Simulation summary

Fe3RhN (P4/mmm) was studied in r²SCAN, where its largest atom-resolved magnetic moment equals 3.03 μ_B, its saturation magnetic polarisation Js equals 2.13 T, its magnitude of the spin polarisation of the Fermi-level density of states equals 53 % and its magnetic energy difference ΔE = E_other − EFM (lowest-energy other order) equals 49.1 meV per magnetic atom. Measurements on Fe3RhN (Pm-3m) find a saturation moment per atom of 1.66 μB (powder, saturation magnetisation).
Within GGA-PBE, La2MnGaO6 (I4/m) is found to have a largest atom-resolved magnetic moment of 3.13 μ_B, a saturation magnetic polarisation Js of 0.38 T, a magnitude of the spin polarisation of the Fermi-level density of states of 100 % and a magnetic energy difference ΔE = E_other − EFM (lowest-energy other order) of 2 meV per magnetic atom.
Within r²SCAN, MnCoZnAs (I41/amd) is found to have a largest atom-resolved magnetic moment of 3.93 μ_B, a saturation magnetic polarisation Js of 0.00 T, a magnitude of the spin polarisation of the Fermi-level density of states of 0.0 % and a magnetic energy difference ΔE = E_other − EFM (lowest-energy other order) of -26.5 meV per magnetic atom.
Cd3Fe(SO4)4 (Pm) was studied in GGA-PBEsol (remark: the magnetic order is undecided), where its largest atom-resolved magnetic moment equals 3.39 μ_B and its saturation magnetic polarisation Js equals 0.16 T.
Within r2SCAN+U, Ba3BiFe2O9 (Pnnm) (remark: the magnetic order is undecided) is found to have a largest atom-resolved magnetic moment of 3.84 μ_B, a saturation magnetic polarisation Js of 0.05 T and a magnitude of the spin polarisation of the Fermi-level density of states of 85 %.
Within r²SCAN, TiAuGa (P6_3/mmc) is found to have a largest atom-resolved magnetic moment of 0.93 μ_B, a saturation magnetic polarisation Js of 0.00 T, a magnitude of the spin polarisation of the Fermi-level density of states of 0.0 % and a magnetic energy difference ΔE = E_other − EFM (lowest-energy other order) of -21 meV per magnetic atom.
Within HSE06, AgAs2O6 (C2/m) is found to have a largest atom-resolved magnetic moment of 0.57 μ_B, a saturation magnetic polarisation Js of 0.00 T and a magnetic energy difference ΔE = E_other − EFM (lowest-energy other order) of -28 meV per magnetic atom.
Li2FeS2 (P2/m) was studied in GGA-PBE, where its largest atom-resolved magnetic moment equals 2.97 μ_B, its saturation magnetic polarisation Js equals 0.00 T and its magnetic energy difference ΔE = E_other − EFM (lowest-energy other order) equals -97 meV per magnetic atom.
Within r²SCAN, UCoAs2 (P4/nmm) (remark: the magnetic order is undecided) is found to have a largest atom-resolved magnetic moment of 2.00 μ_B, a saturation magnetic polarisation Js of 0.09 T, a magnitude of the spin polarisation of the Fermi-level density of states of 49 % and a magnetic energy difference ΔE = E_other − EFM (lowest-energy other order) of -122 meV per magnetic atom. As measured, it has a net moment of 0.45 μB/atom (roughly).
Cs2CuO2 (I4/mmm) was studied in HSE06, where its largest atom-resolved magnetic moment equals 0.47 μ_B, its saturation magnetic polarisation Js equals 0.00 T and its magnetic energy difference ΔE = E_other − EFM (lowest-energy other order) equals -1 meV per magnetic atom.
GdAg2Si2 (I4/mmm) was studied in r²SCAN, where its largest atom-resolved magnetic moment equals 7.10 μ_B, its saturation magnetic polarisation Js equals 0.00 T, its magnitude of the spin polarisation of the Fermi-level density of states equals 0.0 % and its magnetic energy difference ΔE = E_other − EFM (lowest-energy other order) equals -7 meV per magnetic atom.
MnTiF5 (P-1) was studied in r²SCAN, where its largest atom-resolved magnetic moment equals 4.14 μ_B, its saturation magnetic polarisation Js equals 0.00 T and its magnetic energy difference ΔE = E_other − EFM (lowest-energy other order) equals -8 meV per magnetic atom.
cubic double perovskite NaBa2OsO6 was studied in r²SCAN, where its largest atom-resolved magnetic moment equals 0.44 μ_B and its saturation magnetic polarisation Js equals 0.08 T. Experiment gives it a net moment of 0.02 μB/atom (in a saturating field, roughly, the net moment of a canted antiferromagnet, at a low temperature, by magnetisation measurements, on a single crystal).
Tl2CoPdF6 (P4/mmm) was studied in r2SCAN+U, where its largest atom-resolved magnetic moment equals 2.60 μ_B, its saturation magnetic polarisation Js equals 0.00 T and its magnetic energy difference ΔE = E_other − EFM (lowest-energy other order) equals -196 meV per magnetic atom.
Within GGA-PBE, LiMn(TeO3)2 (P2_1/c) is found to have a largest atom-resolved magnetic moment of 3.14 μ_B, a saturation magnetic polarisation Js of 0.00 T and a magnetic energy difference ΔE = E_other − EFM (lowest-energy other order) of -2 meV per magnetic atom.
MnTi3N4 (I4/mmm) was studied in r²SCAN, where its largest atom-resolved magnetic moment equals 3.43 μ_B, its saturation magnetic polarisation Js equals 0.00 T, its magnitude of the spin polarisation of the Fermi-level density of states equals 0.0 % and its magnetic energy difference ΔE = E_other − EFM (lowest-energy other order) equals -24.6 meV per magnetic atom.
CuMnO2(OH)2 (Pm) was studied in r2SCAN+rVV10 (remark: the magnetic order is undecided), where its largest atom-resolved magnetic moment equals 2.42 μ_B, its saturation magnetic polarisation Js equals 0.37 T and its magnetic energy difference ΔE = E_other − EFM (lowest-energy other order) equals -62 meV per magnetic atom.
Within HSE06, Dy2CoTcO6 (P21/c) (remark: 4f moments left out) is found to have a largest atom-resolved magnetic moment of 2.59 μ_B and a saturation magnetic polarisation Js of 0.60 T.
A15 Ti3Ir (Pm-3n) was studied in r²SCAN, where its largest atom-resolved magnetic moment equals 0.34 μ_B, its saturation magnetic polarisation Js equals 0.07 T, its magnitude of the spin polarisation of the Fermi-level density of states equals 1 % and its magnetic energy difference ΔE = E_other − EFM (lowest-energy other order) equals -4 meV per magnetic atom.
Within r²SCAN, Hg2CoSe3 (P-4m2) is found to have a largest atom-resolved magnetic moment of 2.33 μ_B, a saturation magnetic polarisation Js of 0.00 T and a magnetic energy difference ΔE = E_other − EFM (lowest-energy other order) of -117 meV per magnetic atom.
L21 Co2NbGa was studied in r2SCAN+rVV10, where its largest atom-resolved magnetic moment equals 1.17 μ_B, its saturation magnetic polarisation Js equals 0.45 T, its magnitude of the spin polarisation of the Fermi-level density of states equals 100 % and its magnetic energy difference ΔE = E_other − EFM (lowest-energy other order) equals 125 meV per magnetic atom. In experiments on it, the saturation moment per atom is 0.347 μB (L2_1).
Within r²SCAN, CuFe3TiS4 (P-43m) is found to have a largest atom-resolved magnetic moment of 2.98 μ_B, a saturation magnetic polarisation Js of 0.66 T and a magnetic energy difference ΔE = E_other − EFM (lowest-energy other order) of 6.5 meV per magnetic atom.
EuLuCuSe3 (Cmcm) was studied in r2SCAN+rVV10 (remark: the magnetic order is undecided), where its largest atom-resolved magnetic moment equals 6.87 μ_B, its saturation magnetic polarisation Js equals 0.60 T and its magnetic energy difference ΔE = E_other − EFM (lowest-energy other order) equals 1 meV per magnetic atom.
Na2FeCuAs2 (Ibam) was studied in r²SCAN, where its largest atom-resolved magnetic moment equals 3.08 μ_B, its saturation magnetic polarisation Js equals 0.00 T, its magnitude of the spin polarisation of the Fermi-level density of states equals 0.0 % and its magnetic energy difference ΔE = E_other − EFM (lowest-energy other order) equals -218 meV per magnetic atom.
Within r²SCAN, Co3Al2Si2 (Cmmm) is found to have a largest atom-resolved magnetic moment of 0.31 μ_B, a saturation magnetic polarisation Js of 0.07 T, a magnitude of the spin polarisation of the Fermi-level density of states of 15 % and a magnetic energy difference ΔE = E_other − EFM (lowest-energy other order) of 6 meV per magnetic atom.
Within r²SCAN, TiSi2S4Cl3 (Pmma) is found to have a largest atom-resolved magnetic moment of 0.51 μ_B, a saturation magnetic polarisation Js of 0.00 T and a magnetic energy difference ΔE = E_other − EFM (lowest-energy other order) of -28 meV per magnetic atom.
Within r2SCAN+U, KFeO2 (R-3m) is found to have a largest atom-resolved magnetic moment of 4.04 μ_B, a saturation magnetic polarisation Js of 0.00 T and a magnetic energy difference ΔE = E_other − EFM (lowest-energy other order) of -0.5 meV per magnetic atom. As measured, KFeO2 (Pbca) has an ordered moment of 3.91 μB (for Fe, neutron powder diffraction).
LuCo3Ni2 (P6/mmm) was studied in r²SCAN, where its largest atom-resolved magnetic moment equals 1.87 μ_B, its saturation magnetic polarisation Js equals 0.86 T, its magnitude of the spin polarisation of the Fermi-level density of states equals 66 % and its magnetic energy difference ΔE = E_other − EFM (lowest-energy other order) equals 42 meV per magnetic atom.
Within r²SCAN, beta-nickel oxyhydroxide (C2/m) is found to have a largest atom-resolved magnetic moment of 1.61 μ_B, a saturation magnetic polarisation Js of 0.00 T and a magnetic energy difference ΔE = E_other − EFM (lowest-energy other order) of -6 meV per magnetic atom.
Within GGA-PBE, BaU2Te6 (Immm) is found to have a largest atom-resolved magnetic moment of 2.29 μ_B, a saturation magnetic polarisation Js of 0.00 T, a magnitude of the spin polarisation of the Fermi-level density of states of 0.0 % and a magnetic energy difference ΔE = E_other − EFM (lowest-energy other order) of -1 meV per magnetic atom.
Sr2NbMoO6 (P-1) was studied in HSE06, where its largest atom-resolved magnetic moment equals 1.51 μ_B, its saturation magnetic polarisation Js equals 0.00 T and its magnetic energy difference ΔE = E_other − EFM (lowest-energy other order) equals -96 meV per magnetic atom.
Within r2SCAN+rVV10, LiMnSe2 (P3m1) is found to have a largest atom-resolved magnetic moment of 3.90 μ_B, a saturation magnetic polarisation Js of 0.49 T, a magnitude of the spin polarisation of the Fermi-level density of states of 100 % and a magnetic energy difference ΔE = E_other − EFM (lowest-energy other order) of 12 meV per magnetic atom.